compound & space group & system & method & remark & mean atomic volume [Å³ per atom] & measured \\
\hline
GeSi$_2$O$_6$ & C222 & pressurized to 6 GPa & DFT-PBEsol & - & 13.9 & - \\
rock-salt erbium antimonide & - & - & DFT-r2SCAN & - & 29.8 & volume = 28.46 Å³/atom (diffraction) \\
CuAu-ordered InGaSb$_2$ & - & - & DFT-PBE & - & 33.2 & - \\
InGa$_2$BAs$_4$ & P3m1 & - & DFT-PBE & - & 22.6 & - \\
cubic perovskite CsCaF3 & Pm-3m & +1% biaxial strain in the (001) plane & DFT-PBEsol & - & 18.3 & - \\
TiAl$_3$ (titanium trialuminide) & Pmm2 & - & EAM (force field) & - & 16.8 & - \\
AgAlSSe & R3m & - & PET-OMAD-S+D3(BJ) (machine-learned potential) & - & 22.2 & - \\
Ga & Cmce & -1% biaxial strain in the (100) plane & SevenNet-0 (machine-learned potential) & doubtful: it relaxed to a cell whose proportions differ from the given one's by over 8% & 20.1 & unstrained Ga (Cmce): volume = 19.59 Å³/atom (diffraction) \\
Al2PAs & P-4m2 & - & DFT (LDA) & - & 21.2 & - \\
alpha-iron & - & - & PET-OMat-S (machine-learned potential) & - & 11.4 & volume = 11.70 Å³/atom (8 K, diffraction) \\
Li$_2$AuSn & F$\bar{4}$3m & - & DFT (LDA) & - & 16.1 & volume = 16.68 Å³/atom (diffraction) \\
half-Heusler LiInSn & F$\bar{4}$3m & - & PET-OMAD-S (machine-learned potential) & - & 24.8 & volume = 24.80 Å³/atom (diffraction) \\